DFT results

At the SevenNet-l3i5 (machine-learned potential) level, tetragonal ordered Ba0.5Sr0.5NbO3 [P4/mmm, No. 123] shows a single-crystal elastic constant C44 of 54.06 GPa, a Poisson's ratio ν_H in the Hill approximation of 0.311, an aggregate compressional wave velocity V_P of 6.659 km/s, a polycrystalline transverse sound velocity of 3.486 km/s and a Debye temperature derived from elastic moduli of 481.4 K.
According to MACE-MPA-0 (machine-learned potential), trigonal PbSi11 [P3m1, No. 156] (fixed GeSi11 cell) has a single-crystal elastic constant C44 of 27.79 GPa.
According to GFN1-xTB (tight binding), trigonal ordered InP0.75As0.25 [P3m1, No. 156] has a single-crystal elastic constant C44 of 17.01 GPa.
According to PET-OMat-S (machine-learned potential), trigonal ordered Sc0.5Ga0.375Al0.125N [P3m1, No. 156] has a single-crystal elastic constant C44 of 58.70 GPa, a Poisson's ratio ν_H in the Hill approximation of 0.313, an aggregate compressional wave velocity V_P of 7.468 km/s, a polycrystalline transverse sound velocity of 3.898 km/s and a Debye temperature derived from elastic moduli of 551.6 K.
At the SevenNet-0 (machine-learned potential) level, rhombohedral ordered In0.5GaAl0.5O3 [R3, No. 146] shows a single-crystal elastic constant C44 of 65.34 GPa, a Poisson's ratio ν_H in the Hill approximation of 0.319, an aggregate compressional wave velocity V_P of 6.889 km/s, a polycrystalline transverse sound velocity of 3.550 km/s and a Debye temperature derived from elastic moduli of 542.1 K.
According to PET-OMat-S (machine-learned potential), trigonal ordered Hg0.5Zn0.5S0.75Te0.25 [P3m1, No. 156] has a single-crystal elastic constant C44 of 14.77 GPa, a Poisson's ratio ν_H in the Hill approximation of 0.355, an aggregate compressional wave velocity V_P of 3.365 km/s, a polycrystalline transverse sound velocity of 1.595 km/s and a Debye temperature derived from elastic moduli of 181.4 K.
At the Stillinger-Weber (force field) level, rhombohedral ordered ZnS0.8Se0.2 [R3m, No. 160] shows a single-crystal elastic constant C44 of 25.34 GPa.
According to GFN1-xTB (tight binding), rhombohedral ordered Sn0.2Si0.3Ge0.5 [R3m, No. 160] has a single-crystal elastic constant C44 of 25.62 GPa, a Poisson's ratio ν_H in the Hill approximation of 0.307, a Vickers hardness predicted by an empirical model of 4.560 GPa, an aggregate compressional wave velocity V_P of 4.874 km/s, a polycrystalline transverse sound velocity of 2.571 km/s and a Debye temperature derived from elastic moduli of 293.1 K.
According to PET-OMAD-S (machine-learned potential), tetragonal Pb4SnTe5 [I4/mmm, No. 139] has a single-crystal elastic constant C44 of 8.57 GPa, a Poisson's ratio ν_H in the Hill approximation of 0.287, an aggregate compressional wave velocity V_P of 2.934 km/s, a polycrystalline transverse sound velocity of 1.603 km/s and a Debye temperature derived from elastic moduli of 166.0 K.
At the DFT (PBEsol) level, NaCl-type ScBi shows a single-crystal elastic constant C44 of 21.65 GPa, a Poisson's ratio ν_H in the Hill approximation of 0.280, an aggregate compressional wave velocity V_P of 3.737 km/s, a polycrystalline transverse sound velocity of 2.067 km/s and a Debye temperature derived from elastic moduli of 230.1 K.
According to SevenNet-0 (machine-learned potential), rhombohedral KBiTe2 [R-3m, No. 166] has a single-crystal elastic constant C44 of 12.83 GPa, a Poisson's ratio ν_H in the Hill approximation of 0.304, an aggregate compressional wave velocity V_P of 2.671 km/s, a polycrystalline transverse sound velocity of 1.416 km/s and a Debye temperature derived from elastic moduli of 140.1 K.
According to SevenNet-0 (machine-learned potential), tetragonal RuFe2Co [P4/mmm, No. 123] (remark: doubtful: it relaxed to a cell whose proportions differ from the given one's by over 8%) has a single-crystal elastic constant C44 of 67.72 GPa and a Poisson's ratio ν_H in the Hill approximation of 0.394.
At the PET-OMat-S (machine-learned potential) level, NbTa2 [P-3m1] shows a single-crystal elastic constant C44 of 33.91 GPa, a Poisson's ratio ν_H in the Hill approximation of 0.420, an aggregate compressional wave velocity V_P of 3.995 km/s, a polycrystalline transverse sound velocity of 1.483 km/s and a Debye temperature derived from elastic moduli of 190.2 K.
According to SevenNet-0 (machine-learned potential), trigonal Li2Ag4O3 [P-3m1, No. 164] has a single-crystal elastic constant C44 of 11.22 GPa.
According to PET-OMat-S (machine-learned potential), tetragonal Li2CoCuO4 [I-4m2, No. 119] has a single-crystal elastic constant C44 of 82.19 GPa, a Poisson's ratio ν_H in the Hill approximation of 0.234, an aggregate compressional wave velocity V_P of 6.649 km/s, a polycrystalline transverse sound velocity of 3.919 km/s and a Debye temperature derived from elastic moduli of 630.1 K.
At the MACE-MPA-0 (machine-learned potential) level, LaYCO [R3m] shows a single-crystal elastic constant C44 of 70.19 GPa, a Poisson's ratio ν_H in the Hill approximation of 0.274, an aggregate compressional wave velocity V_P of 5.991 km/s, a polycrystalline transverse sound velocity of 3.341 km/s and a Debye temperature derived from elastic moduli of 429.5 K.
According to DFT (PBE), cubic TiC has a single-crystal elastic constant C44 of 169.9 GPa, a Poisson's ratio ν_H in the Hill approximation of 0.210, an aggregate compressional wave velocity V_P of 10.02 km/s, a polycrystalline transverse sound velocity of 6.072 km/s and a Debye temperature derived from elastic moduli of 921.8 K. Experiment gives it a C44 of 175 GPa (NaCl structure), a Poisson's ratio of 0.19, a longitudinal speed of sound of 10.09 km/s (ceramic, 96% dense, pulse-echo ultrasonic), a transverse speed of sound of 6.1 km/s (ceramic, 96% dense, pulse-echo ultrasonic) and a Debye temperature of 845 K (calorimetric).
At the SevenNet-0 (machine-learned potential) level, InAg3O2 [R-3m] shows a single-crystal elastic constant C44 of 3.05 GPa.
At the Stillinger-Weber (force field) level, Zn6S5Te [P3m1] shows a single-crystal elastic constant C44 of 24.24 GPa.
At the MACE-MPA-0+D3(BJ) (machine-learned potential) level, trigonal Sn2TiS3Se3 [P3m1, No. 156] shows a single-crystal elastic constant C44 of 9.60 GPa.
At the MACE-MPA-0 (machine-learned potential) level, Mg2CdZnO4 [P4/mmm] shows a single-crystal elastic constant C44 of 77.57 GPa.
According to PET-OMat-S (machine-learned potential), rhombohedral RuBi2FeO6 [R3, No. 146] has a single-crystal elastic constant C44 of 36.33 GPa, a Poisson's ratio ν_H in the Hill approximation of 0.357, an aggregate compressional wave velocity V_P of 4.190 km/s, a polycrystalline transverse sound velocity of 1.978 km/s and a Debye temperature derived from elastic moduli of 280.1 K.
According to MACE-MPA-0 (machine-learned potential), rhombohedral RuNiCu2 [R3m, No. 160] has a single-crystal elastic constant C44 of 66.14 GPa, a Poisson's ratio ν_H in the Hill approximation of 0.319, an aggregate compressional wave velocity V_P of 5.328 km/s, a polycrystalline transverse sound velocity of 2.748 km/s and a Debye temperature derived from elastic moduli of 396.0 K.
At the EAM (force field) level, tetragonal TiW2 [I4/mmm, No. 139] shows a single-crystal elastic constant C44 of 133.6 GPa, a Poisson's ratio ν_H in the Hill approximation of 0.281, an aggregate compressional wave velocity V_P of 5.146 km/s, a polycrystalline transverse sound velocity of 2.842 km/s and a Debye temperature derived from elastic moduli of 371.4 K.